Within PET-OMat, quasi-harmonic to first order, on a structure that the potential relaxed and DFT didn't, Co2MgLuB8 [Amm2, No. 38] is found to have a thermal expansion coefficient along the c axis at room temperature from a machine-learned potential of 5.5 10⁻⁶/K. Cu3CsS2 [P-3m1, No. 164] was studied in r2SCAN+rVV10, where its average volume per atom equals 26.2 Å³/atom. PtPd [P63/mmc, No. 194] was studied in r²SCAN, where its maximum atomic magnetic moment μ_max equals 0.44 μB, its magnetisation μ0M equals 0.30 T, its magnitude of the spin polarisation P at the Fermi energy equals 34 % and its energy of the lowest non-ferromagnetic order relative to the ferromagnetic state equals 3 meV per magnetic atom. GePBr [P3m1, No. 156] was studied in r2SCAN+rVV10, where its mass per unit volume equals 4.02 g cm⁻³ and its cohesive energy per atom equals 3.29 eV per atom. scheelite YLiF4 was studied in r²SCAN, where its r2SCAN-calculated ε_inf equals 2.24. Within r2SCAN+rVV10, AgLiI2 [I-42d, No. 122] is found to have a pressure coefficient of the mean refractive index of 27.27 10⁻³ per GPa, a largest stress-optical coefficient of 76 per TPa, a maximum acousto-optical figure of merit n⁶p²/(ρv³) for longitudinal sound waves of 40.49 10⁻¹⁵ s³/kg and a maximum Brillouin figure of merit n⁷p²/(ρv) of 439 10⁻⁹ m² s/kg. SrICl [Pnma] was studied in r²SCAN, where its average volume per atom equals 31.3 Å³/atom. Within r2SCAN+rVV10 with independent particles and HSE06's gap, at long wavelengths, Ta2Be2MgN4 [R-3m, No. 166] is found to have a static birefringence Δn (IPA) of 0.565 and an independent-particle refractive index in the long-wavelength limit of 3.16. Within r2SCAN+rVV10, Ni2Ac2Br [P-6m2, No. 187] is found to have a net magnetization of 0.00 μ_B/atom. Measurements on CuI (γ, zincblende, F-43m) find an electron mass of 0.3 m_e. CuI-IV was studied in r²SCAN, where its me* equals 0.25 mₑ. Within r2SCAN+rVV10, from the optical spectrum, Au2TlP2 [Cmcm] is found to have an ωp,intra of 4.24 eV. CuAlS2O8 [C2/m, No. 12] was studied in r²SCAN, where its net magnetization equals 0.00 μ_B/atom. W2O2Cl3F [Cm] was studied in r2SCAN+rVV10, where its formation energy from the elements equals -1.73 eV per atom. Experiment gives TaLaO4 (P21/c) a highest zone-centre phonon of 832 cm⁻¹ (polycrystal, 97.5% dense, infrared reflectivity fit). TaLaO4 [Cmc21, No. 36] was studied in r2SCAN+rVV10 (remark: without LO-TO splitting), where its maximum zone-center phonon frequency (no LO-TO splitting) equals 830 cm-1. Within r2SCAN+U, Mn2MgF6 [R-3, No. 148] (remark: the magnetic order is undecided) is found to have a maximum atomic magnetic moment μ_max of 4.20 μB, a magnetisation μ0M of 0.86 T and an energy of the lowest non-ferromagnetic order relative to the ferromagnetic state of 0.1 meV per magnetic atom. Measurements on NbBr5 (phase not stated) find a band gap of 2.0 eV. NbBr5 [C2/m] was studied in HSE06, where its calculated Eg equals 2.40 eV. PtSbSe [R3] was studied in r2SCAN with spin-orbit coupling, where its average band spin splitting at the Fermi energy calculated with r2SCAN equals 55 meV. PtRh3P2 [P-4m2, No. 115] was studied in PBEsol, where its logarithmically averaged phonon energy ħω_log equals 18.6 meV and its twice the first moment of the Eliashberg function α²F(ω) equals 87 meV². MnW2B2 [P4/mbm, No. 127] was studied in r²SCAN, where its maximum atomic magnetic moment μ_max equals 2.42 μB, its magnetisation μ0M equals 0.00 T, its magnitude of the spin polarisation P at the Fermi energy equals 0.0 % and its energy of the lowest non-ferromagnetic order relative to the ferromagnetic state equals -36 meV per magnetic atom. LiTaSe2 [P63/mmc] (temperature: 300) was studied in Boltzmann equation in PET-MAD (on a structure that the potential relaxed and DFT didn't), where its cutoff MFP giving half of the total lattice thermal conductivity at room temperature by the BTE with a machine-learned force field equals 28.8 nm. Within HSE06, BaHgS2 [Cmc21] is found to have a calculated Eg (direct) of 1.99 eV. Zn4N2Te [I-4] was studied in r²SCAN, where its calculated Kane energy at the minimum direct band gap equals 4.77 eV and its calculated absorption onset relative to the band gap equals 0.29 eV. Within r²SCAN, ordered Ba0.5Ca0.5S [R-3m, No. 166] is found to have an average volume per atom of 27.9 Å³/atom. Within r²SCAN, Cu3Ta2Hf2 [P6/mmm, No. 191] is found to have a formation energy from the elements of -0.06 eV per atom.